DFT results

At the DFT-PBEsol level, CdZn3S3Se [Pm] (remark: without LO-TO splitting) shows an ω_max(Γ) of 330 1/cm.

According to DFT-PBE, Zr2HfSiO8 [Cmm2] (remark: without LO-TO splitting) has an ω_max(Γ) of 790 1/cm.

At the SevenNet-l3i5 (machine-learned potential) level, PbZnSe2 [R-3m] (-3.6% biaxial strain in the (0001) plane, other dimensions held) (remark: without LO-TO splitting) shows an ω_max(Γ) of 166 1/cm.

At the rev-vdW-DF2 level, Pb2SiC [P-6m2] (remark: doubtful: it relaxed to a cell whose proportions differ from the given one's by over 8%; without LO-TO splitting) shows an ω_max(Γ) of 401 1/cm.

As measured, BN (P63/mmc) has a highest zone-centre phonon of 1367 cm⁻¹ (hexagonal, AA' stacking, infrared spectroscopy). According to DFT (LDA), h-boron nitride [P63/mmc] (remark: without LO-TO splitting) has an ω_max(Γ) of 1423 1/cm.

According to MACE-MPA-0 (machine-learned potential), Zr6NbGeO16 [C2] (remark: without LO-TO splitting) has an ω_max(Γ) of 746 1/cm.

According to SevenNet-0+D3(BJ) (machine-learned potential), MoSTe [R3m] (+2.4% biaxial strain parallel to (0001)) (remark: without LO-TO splitting) has an ω_max(Γ) of 342 1/cm.

At the DFT-PBEsol level, BaCa2PAs [P4mm] (remark: without LO-TO splitting) shows an ω_max(Γ) of 322 1/cm.

According to PET-MAD-S 1.6 (machine-learned potential), Ga3AlP3Sb [Pmm2] (remark: without LO-TO splitting) has an ω_max(Γ) of 431 1/cm.

As measured, Ge (diamond cubic, Fd-3m) has a highest zone-centre phonon of 300.5 cm⁻¹ (300 K, micro-Raman spectroscopy). At the TPSS level, 4H-Ge [P63/mmc] (remark: without LO-TO splitting) shows an ω_max(Γ) of 282 1/cm.

At the EAM (force field) level, CuAl5 [P-3m1] (-3% [0001] uniaxial strain) (remark: without LO-TO splitting) shows an ω_max(Γ) of 303 1/cm.

At the GFN1-xTB (tight binding) level, Al4PAs3 [Pm] (remark: without LO-TO splitting) shows an ω_max(Γ) of 398 1/cm.

At the PET-OMAD-S (machine-learned potential) level, lithium gallium disulfide (LiGaS2) [Pmmm] (remark: without LO-TO splitting) shows an ω_max(Γ) of 344 1/cm.

According to PET-OMat-S (machine-learned potential), TlSe-type thallium monosulfide (remark: without LO-TO splitting) has an ω_max(Γ) of 282 1/cm.

According to PBE+D3(BJ), hafnium(IV) telluride (HfTe2) [P-3m1] (remark: without LO-TO splitting) has an ω_max(Γ) of 185 1/cm.

According to DFT-PBEsol, IrAl [Pm-3m] (lattice fixed to that of NiAl) (remark: without LO-TO splitting) has an ω_max(Γ) of 386 1/cm.